{"formula": "rhombohedral ordered Cd0.25Hg0.75Te", "sg": "#160", "xc": "HSE06", "calculated band gap [eV]": 0.20}
{"formula": "L1₂-ordered AgPt3", "case": "+0.8% biaxial strain in the (001) plane", "xc": "PBEsol", "remark": "doubtful", "density of states N(E) averaged over approximately E_F ± 0.2 eV [states/eV per atom]": 0.916}
{"formula": "tetragonal GaRh4Mg2Si", "sg": "#123", "xc": "PBEsol", "ΔE_f [eV/atom]": -0.75}
{"formula": "tetragonal Bi3Mg4Cs", "sg": "#123", "xc": "r²SCAN", "ΔE_f [eV/atom]": -0.50}
{"formula": "trigonal Zr3S4Te2", "sg": "#164", "case": "at 6 GPa", "xc": "r2SCAN+rVV10", "calculated band gap [eV]": 0.00}
{"formula": "Mg2AuCu3", "sg": "R-3m", "xc": "mBEEF", "ΔE_f [eV/atom]": -0.33}
{"formula": "BaTi2O5", "sg": "C2", "experiment": "volume = 12.70 Å³/atom (293 K, diffraction)", "xc": "optPBE-vdW", "V/N [Å3/atom]": 13.1}
{"formula": "tetragonal ZnPd3Ag2", "sg": "#123", "xc": "HSE06", "lowest Γ-point phonon frequency excluding acoustic modes (imaginary reported as negative) [cm⁻¹]": 79.47}
{"formula": "trigonal Bi4S3OCl4", "sg": "#156", "xc": "r2SCAN+rVV10", "elastic stiffness constant C13 [GPa]": 13.45, "elastic stiffness constant C33 [GPa]": 20.16, "elastic stiffness constant C44 [GPa]": 7.29, "Hill-averaged Poisson ratio": 0.301}
{"formula": "trigonal MgCa2BaSi2O8", "sg": "#147", "xc": "HSE06", "calculated band gap [eV]": 6.92}
{"formula": "hexagonal ZnPtBa", "sg": "#194", "case": "+2% uniaxial strain along [11-20], other dimensions held", "xc": "HSE06", "remark": "without LO-TO splitting", "top zone-centre optical mode [cm⁻¹]": 154}
{"formula": "rhombohedral PtFrF6", "sg": "#166", "xc": "HSE06", "remark": "doubtful: the cell isn't fully relaxed; without LO-TO splitting", "top zone-centre optical mode [cm⁻¹]": 646}